First-principles data

Formula	Space group	Method	Result	lab value
GeTaO<sub>4</sub>F	P4/n	HSE06 hybrid DFT	calculated least direct gap 6.19 eV; density 5.76 g/cm³; energy above competing phases 110 meV/atom	-
Ta<sub>4</sub>V<sub>2</sub>Re<sub>4</sub>O<sub>29</sub>	R32	HSE06 hybrid DFT	calculated least direct gap 2.36 eV	-
Rb<sub>3</sub>Sc<sub>3</sub>PoSe<sub>5</sub>	Cm	HSE06 hybrid DFT	calculated least direct gap 2.69 eV; calculated band gap with spin-orbit coupling 1.68 eV	-
Sr2TeSe5	Cmm2	HSE06 hybrid DFT	calculated least direct gap 1.91 eV; calculated band gap with spin-orbit coupling 1.76 eV	-
Ag<sub>2</sub>SiAs<sub>2</sub>	I-42d	HSE06 hybrid DFT	calculated least direct gap 0.49 eV; calculated band gap with spin-orbit coupling 0.48 eV	-
Sr3Sn2Se5	P-1	HSE06 hybrid DFT	calculated least direct gap 1.94 eV; calculated band gap with spin-orbit coupling 1.68 eV	-
MoAsTe2	P-3m1	HSE06 hybrid DFT	calculated least direct gap 1.39 eV; calculated band gap with spin-orbit coupling 0.95 eV	-
Mg<sub>3</sub>Ge<sub>3</sub>V<sub>2</sub>O<sub>12</sub>	C2/m	r2SCAN+U	calculated least direct gap 1.67 eV	-
Na<sub>2</sub>SrTh<sub>2</sub>N<sub>4</sub>	R-3m	HSE06 hybrid DFT	calculated least direct gap 2.50 eV; calculated band gap with spin-orbit coupling 2.19 eV	-
MnGaO3	C2/m	HSE06 hybrid DFT	calculated least direct gap 2.78 eV	-
Cu<sub>2</sub>CdSnTe<sub>3</sub>Se	Cm	r2SCANh	calculated least direct gap 0.64 eV; density 5.94 g/cm³; energy above competing phases 11 meV/atom	-
lanthanum(III) chloride (LaCl<sub>3</sub>)	Cmcm	HSE06 hybrid DFT	calculated least direct gap 5.14 eV	LaCl3 (P63/m): band gap 7.0 eV